First-principles data

ordered Hf₀.₁₂₅Ti₀.₈₇₅Si [Cm, #8] was studied in PBE (remark: doubtful: it includes the strain energy of another functional's geometry), where its ΔHf equals -0.77 eV per atom.
Within Stillinger-Weber (force field), wurtzite ZnSe (+1% (0001) biaxial strain) is found to have a frequency of the lowest Γ-point optical mode (negative values denote imaginary frequencies) of 75.41 cm^-1.
Within PET-MAD-S 1.6 (machine-learned potential), LiCuClBr [R3m, #160] is found to have a ΔHf of -1.24 eV per atom.
Pb2TiNbO6 [P4/mmm] was studied in PBE, where its ΔHf equals -2.18 eV per atom.
Within SCAN, WC-type NbN is found to have a N(E) within ~0.2 eV of EF of 0.087 states/eV per atom.
Within PBEsol, a sheet of Ge4SeS7 (on the lattice of Sn4SeS7) (remark: doubtful) is found to have an ionization energy of 6.68 eV.
Within r²SCAN+rVV10, Sn₂PtS₃Se₃ [Cm, #8] (+0.8% (001) biaxial strain) is found to have a calculated smallest valence-to-conduction band gap at the same k-point of 1.433 eV.
Within PBEsol, ordered AlP₀.₂As₀.₈ [R3m, #160] (-0.5% (0001) biaxial strain) is found to have an effective mass of electrons of 0.31 m_0.
Within PBEsol, NaMnP [P4/nmm, #129] is found to have a N(E) within ~0.2 eV of EF of 0.525 states/eV per atom, a spin polarization around the Fermi energy of -35.40 % and a max. atomic spin moment ms of 1.302 Bohr magnetons. Experiment gives it an ordered moment of 3.63 μB (for Mn, at 15 K, by neutron diffraction).
Within PBE, CdSc2SnO6 [P-6m2] (remark: doubtful: it includes the strain energy of another functional's geometry) is found to have a ΔHf of -2.13 eV per atom.
Within PBE, an ultrathin sheet of NbWS₂Se₂ (+0.75% equibiaxial in-plane strain) is found to have a N(E) within ~0.2 eV of EF of 0.522 states/eV per atom, a strain energy of 0.900 meV/atom and a mean in-plane 2D stress (positive = tensile) of 0.681 N/m.
Within rev-vdW-DF2, ZnPb₂HfO₅ [P3m1, #156] is found to have a V/N of 15.9 Å^3/atom.